crystal  space group  system  experimental value  functional  remark  result
CdHgS2  Pna21  Se substituting for S (site 2 of 2), 1 in 16  -  MS0  -  calculated widest band gap in the vicinity of the Fermi level 0.631 eV; calculated HOMO-LUMO gap 0.631 eV
Ge6SSe3Te2  P3m1, trigonal  tellurium-site iodine (site 2 of 2), 1 in 6  -  r2SCAN meta-GGA  -  calculated widest band gap in the vicinity of the Fermi level 0.550 eV; calculated HOMO-LUMO gap 0.000 eV
Ag2BaF8  I422, tetragonal  neutral silver vacancy, 33-atom cell  -  PBE0-1/3  doubtful  calculated widest band gap in the vicinity of the Fermi level 2.860 eV
Cd2S5Se2Zn5  R3m, rhombohedral  -  -  HISS  -  calculated widest band gap in the vicinity of the Fermi level 2.864 eV; calculated HOMO-LUMO gap 2.864 eV
Br2F3Tl5  C2/m, monoclinic  bromine-site sulfur, 25% S  -  GGA-PBEsol  doubtful: the moment doesn't fit the electron count, so bands are partly filled on this k-mesh  calculated widest band gap in the vicinity of the Fermi level 1.558 eV; calculated HOMO-LUMO gap 0.000 eV
LiNbO3-type O3TiZn  R3c, rhombohedral  titanium-site iridium, 1 in 8  undoped O3TiZn (R-3): band gap = 3.06 eV  HSEsol  doubtful  calculated widest band gap in the vicinity of the Fermi level 1.539 eV
zinc blende AlN  -  aluminum-site cobalt, 1 in 27  undoped AlN (zincblende, F-43m): band gap = 5.34 eV  SCAN0  doubtful: differences from other cells or methods may come from unequal k-meshes, smearings or other settings  calculated widest band gap in the vicinity of the Fermi level 2.822 eV; calculated HOMO-LUMO gap 2.822 eV
O3PbRb2  Pnma, orthorhombic  lead-site indium, 1 in 4  -  HSE06 hybrid DFT  doubtful  calculated widest band gap in the vicinity of the Fermi level 1.422 eV
BaLa2O4  Fd-3m, cubic  barium-site rubidium, 1 in 4  -  HSE06 hybrid DFT  -  calculated widest band gap in the vicinity of the Fermi level 4.939 eV; calculated HOMO-LUMO gap 0.000 eV
I6In2RbY  R3, rhombohedral  -  -  r²SCANh  -  calculated widest band gap in the vicinity of the Fermi level 3.252 eV; calculated HOMO-LUMO gap 3.252 eV
AlGa2PSb2  P1, triclinic  neutral aluminum-on-gallium antisite defect (site 2 of 4), 36-atom cell  -  HSE06 hybrid DFT  -  calculated widest band gap in the vicinity of the Fermi level 0.962 eV; calculated HOMO-LUMO gap 0.962 eV
LaNaSe2  R-3m, rhombohedral  neutral lanthanum vacancy, 52-atom cell  -  SCAN0  -  calculated widest band gap in the vicinity of the Fermi level 2.286 eV; calculated HOMO-LUMO gap 1.292 eV; net spin magnetisation per cell 3 μB; maximum spin magnetic moment on a single atom 0.299 μB
LiHZnCO4  Pmn21  Se substituting for O (site 3 of 4), 1 in 16  -  DD-RSH-CAM  -  calculated widest band gap in the vicinity of the Fermi level 6.691 eV; calculated HOMO-LUMO gap 6.691 eV
2H delafossite CuO2Y  -  -  CuO2Y (phase not stated): optical gap = 3.5 eV  DFT-LDA  -  calculated widest band gap in the vicinity of the Fermi level 2.681 eV; calculated HOMO-LUMO gap 2.681 eV
AgCNO  Cmcm, orthorhombic  -  optical gap = 4.0 eV (optical)  HSE06+D3  -  calculated widest band gap in the vicinity of the Fermi level 3.589 eV; calculated HOMO-LUMO gap 3.589 eV
SSe2  P2_1, monoclinic  neutral selenium vacancy (site 2 of 2), 48-atom cell  -  HSE06+D3(BJ)  -  calculated widest band gap in the vicinity of the Fermi level 1.368 eV; calculated HOMO-LUMO gap 1.368 eV
O7Sn2Sr3  Cmcm, orthorhombic  tin-site tellurium, 1 in 4  -  HSE06 hybrid DFT  -  calculated widest band gap in the vicinity of the Fermi level 2.244 eV; calculated HOMO-LUMO gap 2.244 eV
CaO3Sn  P2_1/c, monoclinic  oxygen-site nitrogen (next to 1 Sn), 1 in 24  undoped CaO3Sn (orthorhombic perovskite, Pnma): band gap = 4.4 eV  r2SCAN meta-GGA  -  calculated widest band gap in the vicinity of the Fermi level 1.629 eV; calculated HOMO-LUMO gap 1.629 eV
MoS5Te3W3  P1, triclinic  -  -  HSE06+D3(BJ)  -  calculated widest band gap in the vicinity of the Fermi level 1.148 eV; calculated HOMO-LUMO gap 1.148 eV
HfPtS6Sn  -  platinum-site antimony in a sheet, 1 in 4  -  WC  -  calculated widest band gap in the vicinity of the Fermi level 0.476 eV; calculated HOMO-LUMO gap 0.000 eV
O4SnSr2  P4_2/ncm, tetragonal  tin-site ruthenium, 1 in 4  undoped O4SnSr2 (Cmce): optical gap = 4.6 eV (roughly, at an unstated temperature, by optical absorption)  DD-r²SCANH  doubtful  calculated widest band gap in the vicinity of the Fermi level 3.503 eV
Ag2AlAsS4  P1  Pb substituting for As, 1 in 4  -  GGA-PBEsol  -  calculated widest band gap in the vicinity of the Fermi level 1.244 eV; calculated HOMO-LUMO gap 0.000 eV
HfS2  -  hafnium-site zirconium in a sheet, 1 in 16  -  HISS  -  calculated widest band gap in the vicinity of the Fermi level 2.586 eV; calculated HOMO-LUMO gap 2.586 eV
BiCsO2  C2/c, monoclinic  neutral copper at an interstitial site, 32-atom cell  -  HSE06 hybrid DFT  -  calculated widest band gap in the vicinity of the Fermi level 1.314 eV; calculated HOMO-LUMO gap 1.314 eV; net spin magnetisation per cell 1 μB; maximum spin magnetic moment on a single atom 0.207 μB